Simulation summary

formula	symmetry	case	functional	result	measured
Sc4TaV3Ir8Sb8	P-4	-	r2SCAN	net magnetic moment μ 0.0 μB/atom	-
K2Ba4Zn5Sn29	R3m	-	HSE06	computed direct band gap 0.09 eV	-
PdSe2	C2/c	-	Boltzmann equation in r2SCAN	fraction of the phonon thermal conductivity carried by interband tunneling at 300 K (r2SCAN BTE) 0.73 %; highest-to-lowest directional ratio of lattice thermal conductivity κl at 300 K obtained by solving the BTE with r2SCAN force constants 2.33; minimum over directions of the lattice thermal conductivity κl at 300 K from r2SCAN Boltzmann transport 4.93 W/m-K; average phonon linewidth-to-frequency ratio at 300 K from the Boltzmann transport equation with r2SCAN 0.63 %; r2SCAN BTE lattice thermal conductivity at 300 K, averaged over x, y and z 8.26 W/m-K; direction-averaged κL (r2SCAN, 300 K, 50 nm grains) 4.2 W/m-K	PdSe2 (Pbca): thermal conductivity 9.4 W/(m K) (nanostructure, 9.6 nm, in the basal plane, 295 K, suspended thermal bridge)
CaNiO3	Cmcm	-	r2SCAN	density 4.90 g cm⁻³; decomposition energy ΔEd (compound minus competing phases) 86 meV atom⁻¹; cohesive energy of the solid 4.89 eV atom⁻¹	-
silver gallium diselenide	Pna21	temperature: 300	Boltzmann equation in PET-MAD, on a structure that the potential relaxed and DFT didn't	direction-averaged lattice thermal conductivity at 300 K from the phonon BTE with a machine-learning interatomic potential 0.64 W/m-K; lattice thermal conductivity along the most conductive direction at 300 K from the Boltzmann transport equation with a machine-learned potential 0.68 W/m-K; phonon thermal conductivity κph in the direction where it is lowest, from the Boltzmann equation with an ML potential at 300 K 0.58 W/m-K; lattice thermal conductivity anisotropy ratio κ_max/κ_min at 300 K (BTE, machine-learned potential) 1.17; κL,avg (300 K, isotopically pure, BTE, MLIP) 0.65 W/m-K; mean ratio of phonon linewidth to phonon frequency at 300 K from the Boltzmann equation with MLIP force constants 4.87 %	AgGaSe2 (I-42d): thermal conductivity 1.2 W/(m K) (295 K)
ordered Mg0.75Hg0.25Po	P-43m	temperature: 300	r2SCAN+rVV10	LTC in the direction of easiest heat flow at 300 K from the phonon Boltzmann equation at the r2SCAN level 0.80 W/m-K; direction-averaged phonon thermal conductivity of the isotopically pure crystal at 300 K from the Boltzmann transport equation with r2SCAN 0.80 W/m-K; relative weight of four-phonon processes in the scattering of heat-conducting phonons at 300 K from r2SCAN with van der Waals interactions 35 %; r2SCAN BTE mean free path Λ50 at 50% thermal conductivity accumulation at 300 K 7.6 nm; BTE-calculated LTC along the a axis at 300 K using r2SCAN 0.80 W/m-K; κph(300 K) parallel to b from the Peierls–Boltzmann equation at the r²SCAN level 0.80 W/m-K	-
Fe4Ni3	P-1	-	phonons alone in PBEsol, with the spins held in order, at 300 K	mean free path of conduction electrons at 300 K limited by lattice vibrations alone 35.4 nm; phonon contribution to the electrical resistivity at 300 K 4.62 μΩ cm	-
AlGeSe (0001) surface	R-3m	-	r2SCAN+D4	ionization potential 4.5 eV	-
Pt2TiO6	P21212	temperature: 300, mass of: Pt, mass: 47.9	Boltzmann equation in the hybrid HSE06, with Pt's mass set to 47.9	wave-like tunneling fraction of κL at 300 K from the HSE06 Boltzmann transport equation with one element's atomic mass altered 9.37 %; proportion of heat-carrying phonon scattering due to 4-phonon interactions at 300 K (Peierls-Boltzmann equation, HSE06 hybrid functional, one element assigned a different mass) 12.8 %; phonon mean free path at 50% cumulative lattice thermal conductivity at 300 K (BTE, HSE06, one element's mass changed) 37.6 nm; lattice thermal conductivity along the a axis at 300 K from the Boltzmann transport equation using HSE06, with the mass of one element altered 7.83 W/m-K; κL along b at 300 K (BTE, HSE06, one element's mass modified) 9.03 W/m-K; HSE06 phonon thermal conductivity in the c direction at 300 K from the Boltzmann transport equation with the mass of one atomic species changed 7.42 W/m-K	-
ZnSb2O4	P42/mbc	-	HSE06	computed band gap 3.6 eV	-
Be5H2Se4	I-4	-	r2SCAN	net magnetic moment μ 0.0 μB/atom	-
CaPb4Se5	I4/m	-	r2SCAN+rVV10	mean atomic volume 28 Å3/atom	-
KAsP2O7	C2/c	-	HSE06, on the structure from r2SCAN	electronic contribution to the relative permittivity at the HSE06 level 2.59	-
Cs2MgCdBr6	Fm-3m	-	r2SCAN+rVV10	density 4.60 g cm⁻³; decomposition energy ΔEd (compound minus competing phases) 26 meV atom⁻¹; cohesive energy of the solid 3.04 eV atom⁻¹	-
BaLa3LuSi3O13	P63	-	HSE06	computed band gap 6.5 eV	-
Li2Ti2O3	R-3m	-	r2SCAN	modulus of rigidity 128 GPa; E-modulus 303 GPa	-
aluminium oxide	R-3c	temperature: 300, grain: 20	Boltzmann equation in PET-MAD, on a structure that the potential relaxed and DFT didn't	κC/(κP + κC) at 300 K (phonon BTE, ML potential) 2.00 %; relative weight of the four-phonon channel in the scattering of phonons that carry heat, from MLIP-based Boltzmann transport at 300 K 4.0 %; phonon MFP at 50% of cumulative κL at 300 K from the Boltzmann transport equation with an MLIP 39.0 nm; κ_lat (a axis, 300 K, MLIP-BTE) 29.94 W/m-K; BTE-calculated LTC along the b axis at 300 K using a machine-learning force field (MLFF) 29.94 W/m-K; c-axis lattice thermal conductivity at 300 K from the Boltzmann transport equation with a machine-learned potential 33.78 W/m-K	thermal conductivity 0.3 W/(cm K) (corundum, in the basal plane, 298 K), thermal conductivity 35 W/(m K) (α (sapphire), single crystal, along c)
Ba2RhMoO6	I4/mmm	-	a learned potential, on a structure that the potential relaxed and DFT didn't	V_MLIP (MLIP-relaxed geometry, not DFT-relaxed) 13.23 Å3/atom; MLIP formation energy (MLIP-relaxed structure, no DFT relaxation) -2.340 eV atom⁻¹; MLP-predicted formation energy with respect to competing phases for a structure relaxed by the MLP only, without DFT 110 meV atom⁻¹	-
KNa2AlF6	R3	-	r2SCAN, for one domain at 0 K	unsigned longitudinal piezoelectric modulus d in the c direction 0.6 pC/N	-
Pd2Pt (0001) surface	P-3m1	-	r2SCAN+rVV10	workfunction 5.3 eV	-
rhombohedral Lu6MoO12 (0001) surface	-	-	r2SCAN	ionization potential 6.0 eV	-
Zr3RuRhPtIn3	P-6	-	LDA	mean atomic volume 18 Å3/atom	-
AgMg2AlS4	Pmn21	-	r2SCAN	net magnetic moment μ 0.0 μB/atom	-
spinel magnesium thioindate	-	wavelength: 355, thickness: 2000, diameter: 50, bias: 3, gap: HSE06, bands: semilocal	HSE06, with r2SCAN's spin-orbit correction	computed photodiode Eg 2.76 eV	-
CsNiTe	Pnma	-	r2SCAN	density 5.16 g cm⁻³; decomposition energy ΔEd (compound minus competing phases) 94 meV atom⁻¹; cohesive energy of the solid 3.16 eV atom⁻¹; N(EF) 0.33 per eV per atom	-
Cs2Zn3Se4	Ibam	-	r2SCAN	bulk elastic modulus 27 GPa	-
BeGeN2	P-4m2	-	HSE06	mean atomic volume 9 Å3/atom	-
lithium vanadium disulfide	P63mc	-	r2SCAN+rVV10	computed band gap 0.0 eV	-
SrCa2PbTe4 (110) surface	P4/mmm	-	r2SCAN+rVV10	surface energy per unit area 0.6 J m-2	-
Ga3AsSe3 (10-14) surface	R3m	-	r2SCAN+rVV10	surface energy per unit area 0.7 J m-2	-
Y3C2	P-3m1	-	phonons alone in r2SCAN, at 300 K	electron MFP at 300 K 9.8 nm; phonon-limited electrical resistivity at 300 K (r2SCAN, including any spin-orbit correction) 41.67 μΩ cm	-
ZnBeTe2	I-42d	-	r2SCAN+rVV10	density 5.46 g cm⁻³; decomposition energy ΔEd (compound minus competing phases) 6 meV atom⁻¹; cohesive energy of the solid 3.14 eV atom⁻¹	-